Calculated properties

At the r2SCAN level, hcp Gd in P63/mmc shows a polycrystalline elastic modulus E of 62.3 GPa, a Poisson's ratio (polycrystalline average) of 0.224, a stiffness matrix element C11 of 75.6 GPa, a stiffness matrix element C12 of 26.2 GPa, a stiffness matrix element C13 of 14.3 GPa and a stiffness matrix element C33 of 78.4 GPa. When it is measured, the Young's modulus is 56.2 GPa (hcp, 293 K), the Poisson's ratio is 0.259 (α, 298 K), the C11 is 67.83 GPa (quoted from Palmer), the C12 is 24.99 GPa (hexagonal, single crystal, 298 K), the C13 is 21.32 GPa (hexagonal, single crystal, 298 K) and the C33 is 71.2 GPa (single crystal).

According to r2SCAN, Pb5Ge3O11 in P3, #143 has a polycrystalline elastic modulus E of 56.3 GPa, a Poisson's ratio (polycrystalline average) of 0.232, a stiffness matrix element C11 of 67.6 GPa, a stiffness matrix element C12 of 24.5 GPa, a stiffness matrix element C13 of 12.9 GPa and a stiffness matrix element C33 of 80.3 GPa. In the lab, it shows a Poisson's ratio of 0.249 (trigonal, single crystal, 298 K, Hill average of single-crystal constants, adiabatic, ultrasonic pulse), a C11 of 68 GPa (298 K, ultrasonic), a C12 of 25.2 GPa (298 K, ultrasonic pulse superposition), a C13 of 18.9 GPa (298 K, ultrasonic) and a C33 of 94.2 GPa (298 K, ultrasonic).

At the r2SCAN level, sylvanite AgAuTe4 shows a polycrystalline elastic modulus E of 45.9 GPa, a Poisson's ratio (polycrystalline average) of 0.253, a stiffness matrix element C11 of 59.0 GPa, a stiffness matrix element C12 of 22.6 GPa, a stiffness matrix element C13 of 21.9 GPa and a stiffness matrix element C33 of 75.3 GPa.

At the r2SCAN level, hexagonal TiB2 shows a polycrystalline elastic modulus E of 595 GPa, a stiffness matrix element C11 of 675 GPa, a stiffness matrix element C12 of 66.2 GPa, a stiffness matrix element C13 of 105 GPa, a stiffness matrix element C33 of 463 GPa and a stiffness matrix element C44 of 265 GPa. Experiment gives TiB2 (P6/mmm) a Young's modulus of 560 GPa (298 K), a C11 of 660 GPa (single crystal, dynamic resonance), a C12 of 48.98 GPa (single crystal, 300 K), a C13 of 99 GPa (hexagonal), a C33 of 440 GPa (single crystal) and a C44 of 250 GPa (hexagonal, single crystal, 298 K).

At the r2SCAN level, WB4 in P63/mmc, #194 shows a polycrystalline elastic modulus E of 551 GPa, a stiffness matrix element C11 of 584 GPa, a stiffness matrix element C12 of 115 GPa, a stiffness matrix element C13 of 102 GPa, a stiffness matrix element C33 of 1018 GPa and a stiffness matrix element C44 of 173 GPa.

At the r2SCAN level, hexagonal close-packed Ti shows a polycrystalline elastic modulus E of 140 GPa, a stiffness matrix element C12 of 86.7 GPa, a stiffness matrix element C13 of 76.0 GPa, a stiffness matrix element C44 of 52.1 GPa and a stiffness matrix element C66 of 51.7 GPa. As measured, it has a Young's modulus of 120 GPa (hcp), a C12 of 92 GPa (hcp alpha, single crystal, ultrasonic), a C13 of 69 GPa (hcp), a C44 of 47 GPa (hcp alpha, single crystal, ultrasonic) and a C66 of 35.2 GPa (hexagonal, single crystal, 298 K).

According to r2SCAN, Cs2AgBiCl6 double perovskite in Fm-3m has a polycrystalline elastic modulus E of 27.6 GPa, a stiffness matrix element C11 of 45.8 GPa, a stiffness matrix element C12 of 19.0 GPa, a stiffness matrix element C13 of 19.0 GPa, a stiffness matrix element C33 of 45.8 GPa and a stiffness matrix element C44 of 8.7 GPa. Measurements on it find a C11 of 42.8 GPa (single crystal, 293 K, Brillouin light scattering), a C12 of 21.2 GPa (single crystal, 293 K, Brillouin light scattering) and a C44 of 8.6 GPa (give or take 1, at 293 K, by Brillouin light scattering, on a single crystal).

At the r2SCAN level, Yb2Ti2O7 in Fd-3m shows a polycrystalline elastic modulus E of 281 GPa, a Poisson's ratio (polycrystalline average) of 0.278, a stiffness matrix element C11 of 373 GPa, a stiffness matrix element C12 of 129 GPa, a stiffness matrix element C13 of 129 GPa and a stiffness matrix element C33 of 373 GPa.